DFT results

orthorhombic ordered Mg0.5Hg0.5S [Pmc21] was studied in SevenNet-l3i5 (machine-learned potential), where its cell volume per atom equals 25.1 Å3/atom.

cubic W3Sn [Pm-3n] was studied in OFR2, where its N(E) within ~0.2 eV of EF equals 0.500 states/eV per atom.

L10 NiPt ((100) plane strained biaxially by +1.2%) was studied in DFT-PBEsol, where its net spin moment equals 0.49 μ_B/atom. As measured, unstrained NiPt (disordered, Fm-3m) has a saturation moment per atom of 0.25 μB (disordered, vibrating sample magnetometer).

Within HSE06+D3, rhombohedral ordered Hf0.75Zr0.25S2 [R-3m] is found to have a theoretical Eg^dir of 1.803 eV and a reciprocal of the direction-averaged inverse hole effective mass of 0.374 m0.

Within r²SCAN+rVV10, HfTiS3Se [Pm] is found to have a theoretical bandgap energy of 0.31 eV.

Within r²SCAN+rVV10+SOC, orthorhombic Fr3RbCu4 [Pmmm] is found to have an E_form of 0.60 eV/atom.

Within DFT-r2SCAN, orthorhombic Ni3GeS4 [Amm2] is found to have a cell volume per atom of 16.6 Å3/atom.

triclinic FeTeCl7 [P1] (at p = 4 GPa) was studied in r²SCAN+D3(BJ), where its cell volume per atom equals 23.5 Å3/atom. As measured, FeTeCl7 (P1) at ambient pressure has a volume of 29.35 Å³/atom (diffraction).

Within DFT-r2SCAN, GeSiC [Ima2] (at 9 GPa) is found to have a cell volume per atom of 12.7 Å3/atom.

Within DFT-PBEsol, tetragonal Hf8FeCoZn2 [I4/mmm] is found to have a cell parameter a of 4.460 Å, a lattice parameter c of 21.73 Å, a theoretical density of 12.86 g/cm3 and an average nearest-neighbour interatomic distance of 2.794 Å.

Within DFT-r2SCAN, rhombohedral Zn3InBiSe6 [R3] is found to have a theoretical density of 5.548 g/cm3, an average nearest-neighbour interatomic distance of 2.521 Å, a cell parameter a of 7.195 Å, a lattice parameter c of 19.90 Å and a mean bond length between the Bi site and its 4 nearest neighbours of 2.867 Å.

Cs2HgSnS4 [C2] was studied in DFT (LDA), where its average electron effective mass equals 0.34 m0.